LAK predicts that BiMn₂ in P4/nmm (remark: not the ground state) has a DOS within ~0.2 eV of EF of 0.729 states/eV per atom, a spin polarization around the Fermi energy of -49.45 % and a maximum atom-resolved spin moment of 4.065 μ_B.

r2SCAN gives Al₂PSb in P3m1 (+3% [112̄0] uniaxial strain, lateral dimensions fixed) an average nearest-neighbor distance of 2.467 Å, a minimum first-shell distance around P of 2.391 Å and a maximum first-shell P–neighbour separation r_max of 2.509 Å.

SevenNet-l3i5 (machine-learned potential) predicts that Cs5HF4 in C2/m has a Hill-averaged shear modulus GH of 8.70 GPa, a modulus of elasticity (Hill average) of 21.89 GPa, a polycrystalline Poisson's ratio ν (Hill average) of 0.257, a polycrystalline longitudinal sound velocity of 2.530 km s⁻¹, a polycrystalline transverse sound velocity of 1.446 km s⁻¹ and a ΘD (elastic) of 154.7 K.

In the lab, unstrained CdS (F-43m) shows a volume of 24.81 Å³/atom (diffraction). Stillinger-Weber (force field) gives cadmium sulfide in R3m (biaxially strained by +0.75% in the (0001) plane) a volume of 25.1 Å³ per atom.

PET-MAD-S 1.6 (machine-learned potential) predicts that Ge₈SiSn₃ in P3m1 (sheared by +6.75% between the [112̄0] and [0001] axes) (remark: without LO-TO splitting) has a highest phonon wavenumber at q = 0 (without LO–TO splitting) of 378 1/cm.

HSE06 predicts that Cl₆Cu₂NaSc in R3̄ has a calculated Eg of 3.65 eV.

vdW-DF-C09 gives Ag₂Al₄CuIr in P3m1 a DOS within ~0.2 eV of EF of 0.236 states/eV per atom.

Experiment gives GaSe (phase not stated) a formation enthalpy of -146.4 kJ/mol (298 K). PBEsol+D3(BJ) predicts that beta-gallium selenide in P6₃/mmc (starting from the P63/mmc structure) (remark: doubtful: it includes the strain energy of another functional's geometry) has a heat of formation of -0.51 eV per atom.